First-principles data

Task: estimate the r²SCAN result for tetragonal Sc2GaAlN4 (P4mm, #99) (remark: without LO-TO splitting).
Answer: highest-frequency Γ mode without LO–TO splitting 778 cm^-1

Q: What does HSE give for tetragonal ZrInZn2 (I-4m2, #119)?
A: The calculated Eg is 0.00 eV.

Q: What does MS1 give for monoclinic Ga2Al2PSb2As (C2, #5)?
A: The volume is 25.3 Å³ per atom.

Task: estimate the MACE-MPA-0 (machine-learned potential) result for KHI2 (I4/mcm).
Answer: E_form -0.89 eV atom⁻¹

Q: What does GGA-PBEsol give for tetragonal PoAlGaSe4 (I-4, #82)?
A: The bulk elastic modulus is 22 GPa.

Q: What does r2SCAN+D3(BJ)-ATM give for Hf2H4SeS3 (Cm)?
A: The calculated Eg is 1.26 eV.

Task: estimate the GGA-PBEsol result for tetragonal PtRh3 (P4/mmm, #123) (fixed PtAu3 cell).
Answer: ρ(300 K) 17.8 micro-ohm cm

Task: estimate the LC-ωPBE result for tetragonal Ga2AlN3 (I-4m2, #119) (under uniaxial strain of +1.6% in the [110] direction).
Answer: calculated lowest direct band-gap energy E_dir 9.202 eV
In experiments on Ga2AlN3 (alloy, P63mc), the band gap is 4.09 eV (film, photoluminescence peak).

Q: What does Stillinger-Weber (force field) give for trigonal CdHg3Zn2Se6 (P3m1, #156)?
A: The wavenumber of the lowest-lying optical phonon at the Brillouin zone centre (negative if imaginary) is 23.01 cm^-1.

Task: estimate the PET-OMat-S (machine-learned potential) result for monoclinic In2GaAsP2 (Cm, #8).
Answer: arithmetic mean of the Voigt and Reuss shear moduli 19.45 GPa, Hill Young's modulus EH 50.26 GPa, polycrystalline Poisson's ratio ν (Hill average) 0.292, longitudinal sound velocity vl (polycrystalline) 3.597 km/s, vt (polycrystal) 1.949 km/s and elastic-constant Debye temperature TD 225.8 K

Q: What does GGA-PBEsol give for cubic ScTiFe4 (F-43m, #216) (remark: doubtful)?
A: The D(E) averaged from about 0.2 eV below to about 0.2 eV above EF is 0.895 states/eV per atom, the spin polarisation near the Fermi level is 12.30 %, the arithmetic mean of the Voigt and Reuss shear moduli is 78.55 GPa, the Hill Young's modulus EH is 202.5 GPa, the elastic stiffness coefficient c11 is 239.7 GPa and the elastic stiffness coefficient c12 is 119.8 GPa.

Task: estimate the HSE result for trigonal BaSrPd2As2 (P-3m1, #164).
Answer: E_form -1.10 eV atom⁻¹

Q: What does PET-OMAD-S (machine-learned potential) give for orthorhombic Ag2ZnSiS2Se2 (Fmm2, #42)?
A: The volume is 21.8 Å³ per atom.

Q: What does PET-OMat-S (machine-learned potential) give for orthorhombic AlBNP (Pmc21, #26) (+1% biaxial strain parallel to (001))?
A: The volume is 11.9 Å³ per atom.

Q: What does GGA-PBEsol give for orthorhombic InAl2NP2 (Imm2, #44)?
A: The E_form is -0.53 eV atom⁻¹.

Q: What does PBEsol+D3 give for tetragonal AuInTe2 (I-42d, #122)?
A: The E_form is -0.03 eV atom⁻¹.